Simulation summary

With DFT-PBEsol, we obtain for Si3C2Ge in Pmm2 ((010)-plane biaxial strain: +1.6%, cell clamped out of plane) a calculated band-gap energy of 0.00 eV.

Calculations on Sr2ZrVO6 in P4/mmm with DFT-r2SCAN yield a DOS(EF) of 0.200 states/eV per atom, a spin polarization near the Fermi level of 100 % and a largest atomic spin magnetic moment of 0.810 Bohr magnetons.

Calculations on Si5GeN8 in Cc (-1% biaxial strain in the (001) plane) with HSE06@PBE yield a calculated band-gap energy of 6.00 eV.

Calculations on NbN in I41md with DFT (LDA) yield a G_VRH of 258.5 GPa, a polycrystalline Young's modulus (Hill) of 623.9 GPa, an elastic stiffness coefficient c11 of 760.4 GPa, an elastic stiffness coefficient c12 of 168.8 GPa and an elastic stiffness coefficient c13 of 164.4 GPa. In experiments on NbN (hexagonal epsilon-NbN, P63/mmc), the shear modulus is 200.5 GPa (ceramic, 300 K, ultrasonic interferometry). In experiments on NbN (hexagonal), the Young's modulus is 480 GPa.

With DFT-PBE, we obtain for CoNiGeSi in Pmm2 (-2.25% uniaxial deformation along [100]) a net magnetic moment μ of 0.11 μB/atom.

Calculations on rutile TiO2 in P42/mnm (biaxially strained by -3% in the (001) plane) with DFT-PBEsol yield a mean atomic volume of 10.0 A^3/atom. Experiment gives unstrained TiO2 (P42/mnm) a volume of 10.41 Å³/atom (diffraction).

With DFT-r2SCAN, we obtain for CoNiIn2 in P4/mmm (remark: doubtful) a mean atomic volume of 15.3 A^3/atom.

Calculations on Cd3S2Se in P-3m1 with WC yield a calculated band-gap energy of 0.00 eV.

Calculations on CuSnO2 in P4mm with rev-vdW-DF2 yield a mean atomic volume of 15.5 A^3/atom.

With DFT-PBE, we obtain for hexagonal Ta5Si3 a formation energy from the elements of -0.50 eV per atom. Experiment gives Ta5Si3 (I4/mcm) a formation enthalpy of -335 kJ/mol (298 K).

With r2SCAN+D3(BJ), we obtain for InGaS2 in P63mc (biaxially strained by +1.5% in the (0001) plane) a mean atomic volume of 24.3 A^3/atom.

With HSE06@PBE, we obtain for cubic Si3N4 (at 1.5 gigapascals) a calculated lowest direct bandgap of 4.708 eV. In the lab, Si3N4 (cubic spinel, Fd-3m) at ambient pressure shows a band gap of 4.8 eV (powder, soft X-ray absorption and emission spectroscopy).

Calculations on BaS in Fm-3m (on the lattice of PbS) with DFT-PBE (remark: without LO-TO splitting) yield an ω_max(Γ) of 201 cm⁻¹. When unstrained BaS (NaCl type, Fm-3m) is measured, the zone-centre TO phonon is 158 cm⁻¹.

Calculations on TiGeSi2O8 in Immm with AM05 (remark: doubtful: it includes the strain energy of another functional's geometry) yield a formation energy from the elements of -2.46 eV per atom.

With PET-OMAD-S (machine-learned potential), we obtain for TiWN in Cm a bulk modulus K of 258 GPa.

With HSE06+D3(BJ)-ATM, we obtain for hexagonal BaTiO3 in P63/mmc a calculated lowest direct bandgap of 3.264 eV. Measurements on BaTiO3 (P4mm) find a smallest direct gap of 3.05 eV (298 K, optical absorption).

With DFT-PBEsol, we obtain for Ca3PCl3 in Pm-3m a calculated band-gap energy of 1.66 eV.

With PW91, we obtain for TiPt in Pm-3m (using the TiFe cell parameters) a density of states within about 0.2 eV of the Fermi energy of 1.227 states/eV per atom.

Calculations on SrHg in Pm-3m with DFT-r2SCAN yield a density of states within about 0.2 eV of the Fermi energy of 0.622 states/eV per atom and a ⟨vF⟩ of 6.773 10⁵ m/s.

Calculations on Ti5Nb2NiSi8 in Pm ((001)-plane biaxial strain: +2%, cell clamped out of plane) with PET-OMat-S (machine-learned potential) yield an energy difference ΔE with respect to the unstrained lattice of 12.57 meV/atom and a mean biaxial stress (tension positive) of 6.256 GPa.

Calculations on CoAsP in P21 (biaxially strained by -3.6% in the (001) plane) with r2SCAN+rVV10 yield a calculated band-gap energy of 0.45 eV.

With DFT-PBEsol, we obtain for cubic SrF2 a mean atomic volume of 16.0 A^3/atom. In the lab, it shows a volume of 16.26 Å³/atom (diffraction).

With DFT (LDA), we obtain for InLiO in P4/mmm a density of states within about 0.2 eV of the Fermi energy of 0.149 states/eV per atom.

Calculations on monteponite (CdO) with DFT-PBEsol yield a crystallographic density Dx of 8.197 g cm⁻³, a mean nearest-neighbour (NN) spacing of 2.352 Å, an a-axis lattice constant of 4.703 Å and a mean bond length between the Cd site and its 6 nearest neighbours of 2.352 Å. Experiment gives it a density of 8.2386 g/cm³ (monteponite, X-ray) and a = 4.7 Å.